Relaxed structures from a DFT study of C on O's site in La2O3 (P-3m1)

They can include metastable forms and reference structures, such as a clean host or a free molecule. Learned potentials proposed many of the starting structures, and made any amorphous part.

A periodic cell (CLa24O35, charge +4), relaxed in r2SCAN with forces of up to 0.33 eV/Å left:
60
Lattice="7.8705 0 -6.1266 -3.9353 6.8161 -6.1266 3.9353 6.8161 6.1266" pbc="T T T"
C 3.961 6.853 -12.016
O 2.061 5.732 -8.439
O 5.876 5.771 -8.439
O 3.936 9.053 -8.435
La 3.97 4.648 -7.416
La 2.045 7.939 -7.411
La 5.856 7.963 -7.414
O 3.958 6.847 -6.051
O 2.225 3.49 -6.023
O 5.918 3.638 -5.951
O 7.731 7.025 -6.024
O 1.918 10.036 -6.019
O 0.196 6.759 -5.947
O 5.765 10.159 -5.946
O 6.75 0.716 -5.337
O -2.749 7.504 -5.333
O 7.88 12.34 -5.335
La 7.91 2.674 -4.658
La -1.631 5.518 -4.663
La 5.602 12.36 -4.663
La 3.917 2.365 -4.594
La 0.099 9.129 -4.594
La 7.862 9.055 -4.593
La 2.05 5.698 -4.419
La 5.908 5.772 -4.42
La 3.918 9.081 -4.421
O 0.193 4.469 -3.807
O 3.984 4.563 -3.773
O 7.905 4.779 -3.808
O 1.969 7.971 -3.773
O 5.923 8.014 -3.775
O 3.78 11.304 -3.807
O 4.15 2.181 -2.236
O -0.18 9.02 -2.236
O 7.905 9.351 -2.24
O -0.001 2.322 -2.022
O 9.861 5.689 -2.019
O 2.016 12.543 -2.02
O 1.996 5.716 -1.945
O 5.922 5.717 -1.947
O 3.956 9.118 -1.948
La 2.018 1.195 -1.498
La 7.89 4.54 -1.456
La -0.008 4.603 -1.455
La 9.826 8.003 -1.497
La 0.029 11.359 -1.498
La 3.994 11.41 -1.456
La 3.983 4.532 -1.399
La 1.939 7.985 -1.398
La 5.95 8.031 -1.4
O 1.997 3.476 0.194
O 7.861 6.842 0.197
O 3.96 6.85 0.184
O 2.013 10.234 0.194
La 2.068 5.741 1.575
La 5.865 5.767 1.58
La 3.943 9.044 1.578
O 3.984 4.537 2.207
O 1.942 7.984 2.207
O 5.947 8.029 2.206
